crystal	symmetry	case	experiment	method	remark	result
Br3Mg3P	Pm	-	-	r2SCAN meta-GGA	-	computed smallest direct gap 2.541 eV
Al3BN2P2	P-4m2	-	-	PBE0-1/3	-	computed smallest direct gap 2.513 eV
NaTe2Tl	P-4m2	on the lattice of NaInTe2	-	WC	doubtful: the gap is so narrow that the bands may be crossed or inverted	computed smallest direct gap 0.065 eV
Cd2S3Se3Zn4	P3m1	+0.5% biaxial strain in the (10-10) plane	-	HSE06 hybrid DFT	-	computed smallest direct gap 1.671 eV; energy relative to the unstrained cell 0.392 meV/atom; mean in-plane stress, positive in tension 0.536 GPa
OSr3Te2	P-3m1	-	-	r2SCAN meta-GGA	-	computed smallest direct gap 2.058 eV
ordered In0.5Al0.5N	P3m1	-1.6% uniaxial strain along [1-100]	In0.5Al0.5N (alloy, wurtzite, P63mc): optical gap = 2.56 eV (film, sputtered on sapphire, degenerate n-type 10^20-10^21 cm-3, Burstein-Moss shifted)	HSE06 hybrid DFT	-	computed smallest direct gap 2.022 eV
Sr3BSbO3	P63/mmc	-	-	mBJ	-	computed smallest direct gap 3.163 eV
Cd2PbRb2Se4	C2/m	-	-	HSE06 hybrid DFT	-	computed smallest direct gap 2.507 eV
beta-tellurium trioxide	-	-1.5% uniaxial strain along [0001]	-	HSE06 hybrid DFT	-	computed smallest direct gap 3.037 eV
AlB4N4P	R3m	+2.4% shear strain between [11-20] and [1-100]	-	HISS	doubtful	computed smallest direct gap 2.816 eV
Al3As5BGa	R3m	+1.5% biaxial strain in the (0001) plane	-	HSE06 hybrid DFT	-	computed smallest direct gap 0.849 eV; energy relative to the unstrained cell 5.030 meV/atom; mean in-plane stress, positive in tension 2.489 GPa
CsRbMg2As2	P4mm	-	-	HSE06 hybrid DFT	-	computed smallest direct gap 1.863 eV
monoclinic hafnia	-	+2% biaxial strain in the (010) plane	unstrained HfO2 (monoclinic, P21/c): smallest direct gap = 5.61 eV (powder, 300 K, diffuse reflectance)	LAK	-	computed smallest direct gap 4.917 eV
AsBiGa2O8	Cmmm	-	-	revPBE0	-	computed smallest direct gap 2.149 eV
BHg2LiSe4	I-4	-	-	r2SCAN+rVV10	-	computed smallest direct gap 1.087 eV
Cu2Ga2SeTe3	C2	-	-	revPBE0+SOC	-	computed smallest direct gap 1.727 eV
PtSe6SnZr	Cm	-	-	rVV10	-	computed smallest direct gap 0.696 eV
CdMgO3Zn	R3m	-	-	HSE06 hybrid DFT	-	computed smallest direct gap 2.072 eV
As2SSe2	C2/m	-	-	rVV10	-	computed smallest direct gap 0.676 eV
H6K2Sn	Fm-3m	-	-	MGGAC	-	computed smallest direct gap 2.726 eV
As2CaMgRb2	P-4m2	on the lattice of K2CaMgAs2	-	TPSSh	-	computed smallest direct gap 2.177 eV
Hg3S6SeZn4	R3m	at 1 GPa	-	HSE06 hybrid DFT	-	computed smallest direct gap 0.836 eV
Ba4ClHN2	R-3m	on the lattice of Sr4N2HCl	-	WC	-	computed smallest direct gap 0.495 eV
Cd2BaP2	I4/mmm	-	Cd2BaP2 (P-3m1): band gap = 1.46 eV (powder, photoluminescence)	HSE06 hybrid DFT	-	computed smallest direct gap 0.974 eV
Ag2BaS2Se2Sn	C2	+2% biaxial strain in the (001) plane, other dimensions held	-	WC	-	computed smallest direct gap 0.850 eV
ZnGa2Se4	P-42m	-	ZnGa2Se4 (defective stannite, I-42m): band gap = 2.32 eV (single crystal, 298 K, optical absorption)	AM05	-	computed smallest direct gap 1.232 eV
antimony(III) oxide (Sb2O3)	P2_1/c	-3.6% biaxial strain in the (010) plane, other dimensions held	unstrained Sb2O3 (orthorhombic, Pccn): optical gap = 3.3 eV	HSE06+D3(BJ)	-	computed smallest direct gap 3.399 eV; energy relative to the unstrained cell 19.91 meV/atom; mean in-plane stress, positive in tension -5.879 GPa
AsAuBaCa	F-43m	on the lattice of BaCaAuSb	-	DFT (PBEsol)	-	computed smallest direct gap 0.795 eV
Cd3Se7Zn4	R3m	-	-	HSE06 hybrid DFT	-	computed smallest direct gap 1.694 eV; hole mass (harmonic mean over directions) 0.377 m_e
Bi3O2S3	I4/mmm	-	-	rMS-RPBEl	-	computed smallest direct gap 0.448 eV
InSiP	R3m	-	-	EV93	-	computed smallest direct gap 1.196 eV
La5O9Y	P31m	-	-	HSE06 hybrid DFT	-	computed smallest direct gap 5.418 eV